DFT results

| Crystal | Space group | Case | experimental value | Functional | Remark | Result |
|---|---|---|---|---|---|---|
| gallium antimonide | - | - | band gap 0.72 eV (sphalerite, at Γ) | DFT-HSE06 | - | calculated Eg (direct) 0.801 eV |
| KSrI3 | Cmcm, #63 | pressurized to 8 GPa | - | DFT-HSE06 | - | calculated Eg (direct) 4.292 eV |
| Na2LiInBr2Cl4 | P1 | +1.6% uniaxial strain along [100], other dimensions held | - | DFT-PBEsol | - | calculated Eg (direct) 3.371 eV |
| Sr2AlNbO6 | Fm-3m | - | - | r2SCAN+D3(BJ)-ATM | - | calculated Eg (direct) 3.508 eV |
| Sn2PAs | R3m, #160 | - | - | DFT (LDA) | - | calculated Eg (direct) 0.819 eV |
| BaCa2Sb2 | P-3m1, #164 | - | - | revM11 | - | calculated Eg (direct) 6.482 eV |
| RbLaO2 | R-3m, #166 | - | - | HSE06@PBE | - | calculated Eg (direct) 4.930 eV |
| Sn2SeS3 | R-3m, #166 | -2.4% equibiaxial strain in (0001) | - | SCAN+rVV10 | - | calculated Eg (direct) 1.015 eV |
| BaSr2Ca2O5 | C2/m, #12 | - | - | WC | - | calculated Eg (direct) 2.979 eV |
| SnHfO3 | R3m, #160 | ε_biax = -4.5% in the (0001) plane, all other strains zero | - | DD-r2SCANH | - | calculated Eg (direct) 4.129 eV |
| TiZr3SSe7 | P3m1, #156 | - | - | HSEsol | - | calculated Eg (direct) 0.858 eV |
| GaAl2B2N5 | Cm | - | - | DFT-r2SCAN | - | calculated Eg (direct) 3.604 eV |
| CdBe4S2Se3 | Imm2, #44 | - | - | CAM-B3LYP | - | calculated Eg (direct) 6.044 eV |
| CdHgZn2Se4 | Cm, #8 | -1% uniaxial strain parallel to [100] | - | B1WC | - | calculated Eg (direct) 1.179 eV |
| Si4GeSn3 | Pmm2, #25 | -0.8% equibiaxial strain in (010) | - | r2SCAN+SOC | doubtful: the gap is so narrow that the bands may be crossed or inverted | calculated Eg (direct) 0.097 eV |
| beta-cristobalite silica | I-42d, #122 | - | SiO2 (P42/mnm): optical gap 8.75 eV (single crystal, 290 K, optical absorption threshold) | sX-LDA | - | calculated Eg (direct) 7.387 eV |
| Cd2SSe | Pmc2_1, #26 | - | - | DFT-HSE06 | - | calculated Eg (direct) 1.831 eV |
| γ-germanium nitride | Fd-3m, #227 | - | - | DFT-PBEsol | - | calculated Eg (direct) 2.137 eV |
| NaAlS2 | I-42d, #122 | in the unit cell of AgAlS2 | - | DFT-HSE06 | - | calculated Eg (direct) 5.142 eV |
| CdHfN2 | R-3m, #166 | -1.6% equibiaxial strain in (0001) | - | DFT-HSE06 | - | calculated Eg (direct) 3.291 eV; total energy per atom referenced to zero strain 10.20 meV/atom; mean biaxial stress (tension positive) -8.044 GPa |
| CdHg4Zn3Te8 | P3m1, #156 | - | - | HSE12s | - | calculated Eg (direct) 0.692 eV |
| La6MoO12 | R-3 | at 4 GPa | - | HSEsol | - | calculated Eg (direct) 3.690 eV |
| Sc2GeTe4 | C2/m | - | - | mTASK | - | calculated Eg (direct) 1.247 eV |
| In3AlAs4 | R3m, #160 | in the unit cell of In3AlP4 | - | HISS | - | calculated Eg (direct) 1.900 eV |
| Ba2GaTaO6 | Fm-3m | on the lattice of Ba2InTaO6 | - | LC-ωPBE | - | calculated Eg (direct) 10.55 eV |
| Cd2Mg5S7 | R3m | - | - | DFT-HSE06 | - | calculated Eg (direct) 3.299 eV |
| gallium(II) sulfide | R-3m, #166 | - | GaS (3-layer polytype, R-3m): band gap 2.55 eV (film, room-temperature photoluminescence) | N12-SX | - | calculated Eg (direct) 2.777 eV |
| Ag2ScBO4 | I-4, #82 | sheared by +1.2% between the [100] and [001] axes | - | optB88-vdW | - | calculated Eg (direct) 1.504 eV |
| Cs2AlBr5 | P4/mmm, #123 | - | - | mTASK | - | calculated Eg (direct) 5.084 eV |
| ScSeCl | Pmmn, #59 | - | - | AK13 | - | calculated Eg (direct) 2.280 eV |
| Ca2Zn3O5 | R-3m, #166 | - | - | mBJ | - | calculated Eg (direct) 4.079 eV |
| Cd2Cl3Br | Pmm2, #25 | - | - | HSE06+D3(BJ) | - | calculated Eg (direct) 3.934 eV; hole conductivity effective mass (directional harmonic mean) 0.819 m₀; Hill-averaged shear modulus GH 8.66 GPa; E_Hill 23.17 GPa; νH 0.338 |